DFT results

Crystal  Space group  System  Theory  Remark  Highest-frequency Γ mode without LO–TO splitting [cm⁻¹]  observed
delafossite CuAlO2  R-3m  -1.6% biaxial strain in the (0001) plane  DFT (PBEsol)  without LO-TO splitting  764  unstrained CuAlO2 (delafossite 3R, R-3m): highest zone-centre phonon 773 cm⁻¹ (powder, 300 K, Raman spectroscopy)
α-Sn  -  -1.5% (001) biaxial strain  r2SCAN meta-GGA  without LO-TO splitting  193  Sn (diamond cubic (alpha-Sn), Fd-3m): highest zone-centre phonon 198 cm⁻¹ (film, 300 K, Raman spectroscopy)
AsHgK2  P6_3/mmc  -  PET-MAD-S 1.6 (machine-learned potential)  without LO-TO splitting  140  -
zinc-blende CdTe  F-43m  -  SCAN  without LO-TO splitting  138  highest zone-centre phonon 141 cm⁻¹ (Raman scattering)